DFT results

monoclinic Y<sub>2</sub>AlGe<sub>6</sub> (space group C2/m, No. 12) by r2SCAN => G 41.5 GPa, elastic modulus 107 GPa, Poisson's coefficient ν 0.28, volumetric mass density 5.84 g/cm^3, bulk modulus under hydrostatic loading 81.8 GPa, elastic anisotropy index Aᵁ 0.78
orthorhombic Cu<sub>2</sub>GaAl<sub>2</sub> (space group Pmmn, No. 59) by r2SCAN => G 65.4 GPa, elastic modulus 164 GPa, Poisson's coefficient ν 0.26, volumetric mass density 5.71 g/cm^3, bulk modulus under hydrostatic loading 111 GPa, elastic anisotropy index Aᵁ 0.86
tetragonal Y<sub>2</sub>FeIrSi<sub>2</sub> (space group P-4m2, No. 115) by r2SCAN => G 67.3 GPa, elastic modulus 167 GPa, Poisson's coefficient ν 0.24, volumetric mass density 7.26 g/cm^3, bulk modulus under hydrostatic loading 106 GPa, elastic anisotropy index Aᵁ 0.45
Y2ScGa2 (space group P4/mbm) by r2SCAN => G 51.8 GPa, elastic modulus 125 GPa, Poisson's coefficient ν 0.21, volumetric mass density 5.05 g/cm^3, bulk modulus under hydrostatic loading 71.8 GPa, elastic anisotropy index Aᵁ 0.53
Sc3Ti (space group P63/mmc) by r2SCAN => G 31.7 GPa, elastic modulus 81.2 GPa, Poisson's coefficient ν 0.28, volumetric mass density 3.31 g/cm^3, bulk modulus under hydrostatic loading 61.7 GPa, elastic anisotropy index Aᵁ 0.02
hexagonal PbTe (space group P6<sub>3</sub>/mmc, No. 194) by r²SCAN+rVV10 => G 22.1 GPa, elastic modulus 56.8 GPa, Poisson's coefficient ν 0.28, volumetric mass density 8.01 g/cm^3, bulk modulus under hydrostatic loading 42.8 GPa, elastic anisotropy index Aᵁ 1.3; vs expt.: PbTe (Fm-3m): shear modulus 23.1 GPa, Young's modulus 58 GPa, Poisson's ratio 0.26; PbTe (altaite, Fm-3m): density 8.16 g/cm³ (293 K); PbTe (rock salt, Fm-3m): bulk modulus 45.6 GPa (0 K, ultrasonic wave velocity in single crystal)
monoclinic SrCoF<sub>5</sub> (space group C2/c, No. 15) by r²SCAN+U => G 23.4 GPa, elastic modulus 62.5 GPa, Poisson's coefficient ν 0.34, volumetric mass density 3.63 g/cm^3, bulk modulus under hydrostatic loading 62.6 GPa, elastic anisotropy index Aᵁ 6.9
monoclinic C<sub>12</sub>H<sub>8</sub>CdI<sub>2</sub>N<sub>2</sub> (space group C2/c, No. 15) by r²SCAN+rVV10 => G 4.5 GPa, elastic modulus 12.2 GPa, Poisson's coefficient ν 0.35, volumetric mass density 2.73 g/cm^3, bulk modulus under hydrostatic loading 12.6 GPa, elastic anisotropy index Aᵁ 6.1
Ca4FeO5 (space group C2/m) by r²SCAN+U => G 77.4 GPa, elastic modulus 192 GPa, Poisson's coefficient ν 0.24, volumetric mass density 3.77 g/cm^3, bulk modulus under hydrostatic loading 122 GPa, elastic anisotropy index Aᵁ 0.06
tetragonal Mg<sub>5</sub>Au<sub>4</sub>Ga (space group P4/mmm, No. 123) by r2SCAN => G 30.5 GPa, elastic modulus 81.5 GPa, Poisson's coefficient ν 0.33, volumetric mass density 9.18 g/cm^3, bulk modulus under hydrostatic loading 81.8 GPa, elastic anisotropy index Aᵁ 2.6
hexagonal Y<sub>3</sub>Mg<sub>3</sub>Cu<sub>2</sub>Ag (space group P-62m, No. 189) by r2SCAN => G 21.1 GPa, elastic modulus 57.0 GPa, Poisson's coefficient ν 0.35, volumetric mass density 4.80 g/cm^3, bulk modulus under hydrostatic loading 62.5 GPa, elastic anisotropy index Aᵁ 1.5
monoclinic Y<sub>6</sub>Sb<sub>2</sub>TeSe<sub>3</sub> (space group C2/m, No. 12) by r²SCAN+rVV10 => G 43.2 GPa, elastic modulus 109 GPa, Poisson's coefficient ν 0.26, volumetric mass density 5.98 g/cm^3, bulk modulus under hydrostatic loading 75.0 GPa, elastic anisotropy index Aᵁ 1.6
tetragonal YZrFe<sub>4</sub>Si<sub>4</sub> (space group P4/mmm, No. 123) by r2SCAN => G 73.7 GPa, elastic modulus 188 GPa, Poisson's coefficient ν 0.28, volumetric mass density 5.74 g/cm^3, bulk modulus under hydrostatic loading 141 GPa, elastic anisotropy index Aᵁ 1.2
monoclinic Mn<sub>2</sub>Ge<sub>3</sub>O<sub>8</sub> (space group C2/m, No. 12) by r²SCAN+U => G 57.0 GPa, elastic modulus 153 GPa, Poisson's coefficient ν 0.35, volumetric mass density 5.43 g/cm^3, bulk modulus under hydrostatic loading 161 GPa, elastic anisotropy index Aᵁ 3.5
monoclinic ScZrTe<sub>4</sub> (space group P2/m, No. 10) by r²SCAN+rVV10 => G 14.8 GPa, elastic modulus 38.2 GPa, Poisson's coefficient ν 0.29, volumetric mass density 5.86 g/cm^3, bulk modulus under hydrostatic loading 29.2 GPa, elastic anisotropy index Aᵁ 1.2
rhombohedral Ba<sub>2</sub>PdCu (space group R3m, No. 160) by r²SCAN+rVV10 => G 6.7 GPa, elastic modulus 18.1 GPa, Poisson's coefficient ν 0.35, volumetric mass density 5.11 g/cm^3, bulk modulus under hydrostatic loading 18.1 GPa, elastic anisotropy index Aᵁ 6.4
tetragonal MgGa<sub>2</sub>S<sub>4</sub> (space group P-42m, No. 111) by r2SCAN => G 25.7 GPa, elastic modulus 66.0 GPa, Poisson's coefficient ν 0.28, volumetric mass density 3.15 g/cm^3, bulk modulus under hydrostatic loading 50.2 GPa, elastic anisotropy index Aᵁ 1.6
tetragonal Ta<sub>3</sub>Mn<sub>2</sub>Rh (space group P4/mmm, No. 123) by r2SCAN => G 92.5 GPa, elastic modulus 247 GPa, Poisson's coefficient ν 0.34, volumetric mass density 14.2 g/cm^3, bulk modulus under hydrostatic loading 251 GPa, elastic anisotropy index Aᵁ 0.27
1T-TiTe2 (space group P-3m1) by r²SCAN+rVV10 => G 20.4 GPa, elastic modulus 50.1 GPa, Poisson's coefficient ν 0.23, volumetric mass density 6.14 g/cm^3, bulk modulus under hydrostatic loading 27.7 GPa, elastic anisotropy index Aᵁ 1.4; vs expt.: density 6.28 g/cm³, bulk modulus 28.6 GPa (1T, CdI2-type trigonal, powder, high-pressure synchrotron XRD)
tetragonal Cs<sub>3</sub>ZnBr<sub>5</sub> (space group I4/mcm, No. 140) by r²SCAN+rVV10 => G 8.5 GPa, elastic modulus 21.3 GPa, Poisson's coefficient ν 0.25, volumetric mass density 4.23 g/cm^3, bulk modulus under hydrostatic loading 14.3 GPa, elastic anisotropy index Aᵁ 0.73
triclinic C<sub>24</sub>H<sub>24</sub>I<sub>2</sub>S<sub>2</sub>Si<sub>2</sub> (space group P-1, No. 2) by r²SCAN+rVV10 => G 3.6 GPa, elastic modulus 9.7 GPa, Poisson's coefficient ν 0.35, volumetric mass density 1.84 g/cm^3, bulk modulus under hydrostatic loading 10.3 GPa, elastic anisotropy index Aᵁ 3.8
tetragonal CaSc<sub>2</sub>In<sub>3</sub> (space group P4/mmm, No. 123) by r2SCAN => G 26.0 GPa, elastic modulus 67.5 GPa, Poisson's coefficient ν 0.30, volumetric mass density 5.44 g/cm^3, bulk modulus under hydrostatic loading 56.5 GPa, elastic anisotropy index Aᵁ 4.9
TiRuRh2 (space group P4/mmm) by r2SCAN => G 125 GPa, elastic modulus 323 GPa, Poisson's coefficient ν 0.29, volumetric mass density 10.6 g/cm^3, bulk modulus under hydrostatic loading 258 GPa, elastic anisotropy index Aᵁ 0.98
cubic La<sub>5</sub>Ir<sub>3</sub>In<sub>2</sub> (space group I2<sub>1</sub>3, No. 199) by r2SCAN => G 17.1 GPa, elastic modulus 47.4 GPa, Poisson's coefficient ν 0.39, volumetric mass density 9.37 g/cm^3, bulk modulus under hydrostatic loading 71.4 GPa, elastic anisotropy index Aᵁ 0.42